DFT results

We ran PET-OMat-S (machine-learned potential) on TaRh in Pnma, no. 62 and found that its G_VRH is 80.13 GPa, its VRH Young's modulus is 214.6 GPa, its ν (Hill average) is 0.339, its v_L (polycrystal) is 4.748 km s⁻¹, its transverse elastic wave velocity in the polycrystal is 2.343 km s⁻¹ and its Debye temperature from elastic constants is 309.8 K. We ran HSE06 on ordered Cd0.25Zn0.75Se in R3m, no. 160 (biaxial ε_∥ = -2.4%, (11-20) plane) and found that its computed E_g (direct) is 1.888 eV, its elastic strain energy is 9.537 meV per atom and its mean in-plane normal stress in the tension-positive convention is -2.601 GPa. In experiments on Cd0.25Zn0.75Se (alloy, F-43m), the band gap is 2.46 eV (film, 15 K, photoluminescence). We ran LAK on ordered Hf1.5Zr0.5NS in P3m1, no. 156 (at the lattice parameters of Hf3ZrC2S2) and found that its density of states N(E) averaged over approximately E_F ± 0.2 eV is 0.413 states/eV per atom. When full-Heusler Co2FeAl (-2.4% [001] uniaxial strain) is calculated with EAM (force field) (remark: without LO-TO splitting), the highest phonon wavenumber at q = 0 (without LO–TO splitting) is 343 cm-1. When ScNb2Zn in P4/mmm, no. 123 is calculated with PBEsol, the density of states N(E) averaged over approximately E_F ± 0.2 eV is 1.078 states/eV per atom, the Drude ħω_p (rms average over x, y and z) is 4.734 eV, the basal-plane Drude plasma energy ħω_p is 5.122 eV, the free-carrier plasma energy in the c direction is 3.843 eV, the (ρλ)_avg over directions is 8.727 10⁻¹⁶ Ω m² and the basal-plane ρλ is 7.470 10⁻¹⁶ Ω m². When ordered Al0.5Sc0.5N in C2/m, no. 12 (biaxial ε_∥ = -1.5%, (100) plane) is calculated with PBEsol (remark: without LO-TO splitting), the highest phonon wavenumber at q = 0 (without LO–TO splitting) is 782 cm-1. When MoPt2-type WPt2 (at 12 gigapascals) is calculated with AM05, the volume is 14 A^3/atom. We ran GFN1-xTB (tight binding) on rock salt PbTe (+2.25% [110] uniaxial strain) and found that its elastic strain energy is 2.524 meV per atom and its longitudinal stress in uniaxial tension (+) or compression (−) is 1.211 GPa. When BS in Fm-3m is calculated with mBEEF (remark: doubtful: it includes the strain energy of another functional's geometry), the ΔE_f is 1.0 eV atom⁻¹. We ran PBEsol on TiCo2Al3 in P4/mmm, no. 123 and found that its ΔE_f is -0.5 eV atom⁻¹. When AgNCO in Cmcm, no. 63 (+2% biaxial strain parallel to (100), zero out-of-plane strain) is calculated with LDA (remark: doubtful: it relaxed to a cell whose proportions differ from the given one's by over 8%), the lowest zone-center optical phonon frequency (negative if imaginary) is 14.62 cm-1. When NiGaSb in R-3m is calculated with r2SCAN, the ρ(300 K) is 16 uOhm cm. We ran SevenNet-0 (machine-learned potential) on Ta2Ti4CN2 in C2, no. 5 and found that its G_VRH is 86.21 GPa, its VRH Young's modulus is 230.1 GPa, its ν (Hill average) is 0.335, its v_L (polycrystal) is 6.412 km s⁻¹, its transverse elastic wave velocity in the polycrystal is 3.196 km s⁻¹ and its Debye temperature from elastic constants is 454.4 K. When wurtzite Si0.5Ge0.5 is calculated with Tersoff (force field), the volume is 21 A^3/atom. We ran r2SCAN on GaN in R3m, no. 160 (biaxial ε_∥ = -1.6%, (0001) plane) (remark: without LO-TO splitting) and found that its highest phonon wavenumber at q = 0 (without LO–TO splitting) is 738 cm-1. When unstrained GaN (F-43m) is measured, the highest zone-centre phonon is 552 cm⁻¹. When ordered Cd0.5Hg0.5S0.25Se0.25Te0.5 in Cmm2, no. 35 is calculated with TASK, the harmonic average of the effective mass of holes over crystal directions is 0.179 m₀. When SrLiBi in I41md is calculated with HSE06, the ΔE_f is -0.9 eV atom⁻¹. When Nb2Co in I4/mcm, no. 140 (biaxial ε_∥ = -3%, (110) plane) is calculated with r2SCAN, the lowest zone-center optical phonon frequency (negative if imaginary) is 124.0 cm-1. When Sr2LaCu in P4mm, no. 99 (at the lattice parameters of Ca2LaCu) is calculated with PBEsol, the basal-plane ρλ is 13.40 10⁻¹⁶ Ω m² and the ρλ along the c-axis is 21.10 10⁻¹⁶ Ω m². When ordered Sn0.5Ge0.5S2 in I-4, no. 82 is calculated with r2SCAN (remark: doubtful), the harmonic average of the effective mass of holes over crystal directions is 0.672 m₀. We ran r2SCAN on L1₂-ordered Pd3Ag (biaxial ε_∥ = -2.25%, (001) plane) (remark: without LO-TO splitting) and found that its highest phonon wavenumber at q = 0 (without LO–TO splitting) is 220 cm-1. We ran PBEsol on ordered AlSn0.5Ge0.5Se1.5S0.5 in Cm, no. 8 and found that its volume is 23 A^3/atom. We ran r2SCAN on Hf3Te in Pm-3n and found that its density of states N(E) averaged over approximately E_F ± 0.2 eV is 1.068 states/eV per atom. We ran PBEsol+SOC on L12 MnPt3 in Pm-3m, no. 221 (+1.6% biaxial strain parallel to (110), zero out-of-plane strain) and found that its density of states N(E) averaged over approximately E_F ± 0.2 eV is 0.882 states/eV per atom, its largest on-site spin moment is 3.758 μB and its largest orbital moment magnitude on any atom is 0.016 μB. When unstrained MnPt3 (Pm-3m) is measured, the ordered moment is 3.6 μB (for Mn, 77 K, neutron diffraction with magnetization). When Rh5Cd in P4/mmm, no. 123 (+1.2% [110] uniaxial strain) is calculated with HSEsol, the volume is 14 A^3/atom. We ran PBEsol on Sr2IrCd in Cm and found that its density of states N(E) averaged over approximately E_F ± 0.2 eV is 0.704 states/eV per atom, its mean Fermi velocity ⟨v_F⟩ is 3.962 10⁵ m/s, its G_VRH is 7.90 GPa, its VRH Young's modulus is 21.40 GPa, its ν (Hill average) is 0.355 and its v_L (polycrystal) is 2.455 km s⁻¹. When Mg2VN3 in C2/c, no. 15 (at the lattice parameters of Mg2TaN3) is calculated with mBJ, the computed energy band gap is 1.1 eV. We ran rSCAN on cubic perovskite SrFeO3 in Pm-3m and found that its computed energy band gap is 0.0 eV. Measurements on SrFeO3 (Pm-3m) find a band gap of 0.0 eV (film, ellipsometry). When Pt2Pd in Fmmm is calculated with optB88-vdW, the density of states N(E) averaged over approximately E_F ± 0.4 eV is 1.541 states/eV per atom. We ran HSE06 on Y4Hf3ZrSb4 in C2/m and found that its density of states N(E) averaged over approximately E_F ± 0.4 eV is 0.750 states/eV per atom. When Na2HgSiSe4 in I-42m, no. 121 is calculated with PBEsol, the volume is 23 A^3/atom. When ordered ZnSnAs1.5Sb0.5 in C2, no. 5 (biaxial ε_∥ = -2.4%, (001) plane) is calculated with HISS, the computed energy band gap is 0.9 eV.